DFT results

PtCoSi₄ [I4₁/amd], fixed CoNiSi₄ cell by DFT (PBEsol) → mean distance to the nearest neighbour 2.262 Å, mean distance from the Pt site to its 8 nearest neighbours 2.386 Å
hafnium mononitride (HfN) [F-43m] by DFT-LDA → density of states within about 0.2 eV of the Fermi level 0.319 states/eV per atom
RuHfN₂ [P3m1] by DFT (PBEsol) (remark: doubtful: the cells may differ in a second way, such as a distortion that only some of them made, so their differences needn't come from the stated change) → density of states within about 0.2 eV of the Fermi level 0.260 states/eV per atom
In₃Cu₄ScO₈ [C2/m] by MACE-MPA-0 (machine-learned potential) → lowest optical phonon at the zone centre (negative if imaginary) 57.45 cm⁻¹
BiAuF₄ [Cmmm] by PBE+D3(BJ) → formation energy -1.53 eV per atom
rock-salt InN [Fm-3m] by DFT-LDA → volume 12.5 Å³ per atom; vs measured: InN (P63mc): volume 15.39 Å³/atom (diffraction)
orthorhombic calcium dichloride [Pnnm] by DFT (PBEsol) → mean electronic relative permittivity 2.784, long-wavelength refractive index (mean over directions) 1.669; vs measured: refractive index 1.52 (at 589 nm, 298 K)
alpha-CsCl [Pm-3m] by DFT (PBE) → volume 37.2 Å³ per atom; vs measured: volume 35.04 Å³/atom (diffraction)